Computed values

HSE06@PBE predicts that orthorhombic tridymite (SiO2) (space group C222_1, orthorhombic) (-0.75% (001) biaxial strain) has a computed smallest direct gap of 7.461 eV. As measured, unstrained SiO2 (P42/mnm) has an optical gap of 8.75 eV (single crystal, 290 K, optical absorption threshold). HSE06@PBE predicts that In3AlAs4 (space group Cm) (-1.5% biaxial strain in the (001) plane, other dimensions held) has a computed smallest direct gap of 1.020 eV. DFT-HSE06 predicts that Cs2LiGaCl6 (space group R-3m, rhombohedral) (at the lattice parameters of Cs2LiScCl6) has a computed smallest direct gap of 4.579 eV. HSE06@PBE gives InGaAl2N4 (space group P-42m, tetragonal) a computed smallest direct gap of 3.118 eV. DFT-r2SCAN predicts that a 2D slab of ZrNCl (in-plane uniaxial ε = -1.5%, ⊥ shortest lattice translation) has a computed smallest direct gap of 2.489 eV. r²SCAN+D3(BJ) gives MgSn5O6 (space group P4mm, tetragonal) (+0.8% (001) biaxial strain) a computed smallest direct gap of 1.674 eV. r²SCAN0 predicts that BaPbZr2O6 (space group P4mm, tetragonal) has a computed smallest direct gap of 5.851 eV. DFT-PBE predicts that Si2GeO6 (space group C222) has a computed smallest direct gap of 4.532 eV.